{"formula": "NaCl-type yttrium monoarsenide(001)", "case": "film thickness 11.7 Å", "xc": "PET-OMAD-S (machine-learned potential)", "surface energy per unit area [J/m²]": 0.76}
{"formula": "orthorhombic SnGe2N4", "sg": "Imma", "case": "C dopant on a N site (CN) (next to 3 Ge and 1 Sn), 1 of 16 replaced", "xc": "r2SCAN", "total magnetization of the cell [Bohr magnetons]": 1, "maximum site-projected spin moment [Bohr magnetons]": 0.294}
{"formula": "monoclinic Cu2WS2Se2", "sg": "P2", "xc": "PET-OMat-S+D3(BJ) (machine-learned potential)", "formation energy per atom [eV/atom]": -0.34}
{"formula": "monoclinic HfVSe4", "sg": "P2/m", "case": "two-dimensional crystal, 2L", "xc": "PBE+D3(BJ)", "work function φ [eV]": 5.37}
{"formula": "hafnon (hafnium orthosilicate)", "xc": "r2SCAN", "remark": "doubtful: it includes the strain energy of another functional's geometry", "formation energy per atom [eV/atom]": -3.51, "experiment": "formation enthalpy -2050.6 kJ/mol (hafnon (zircon structure), 298 K, drop solution calorimetry)"}
{"formula": "tetragonal diiron arsenide(100)", "sg": "P4/nmm", "case": "film thickness 3.6 Å", "xc": "PBEsol", "computed band gap [eV]": 0.00, "experiment": "bulk Fe2As (P4/nmm): band gap 0 eV (metallic, no gap)"}
{"formula": "tetragonal LuNi2Ge2(100)", "sg": "I4/mmm", "case": "film thickness 4.0 Å", "xc": "r2SCAN", "surface energy per unit area [J/m²]": 1.48}
{"formula": "monoclinic TiSnSe4", "sg": "P2/m", "xc": "r2SCAN", "remark": "doubtful: it includes the strain energy of another functional's geometry", "formation energy per atom [eV/atom]": -0.78}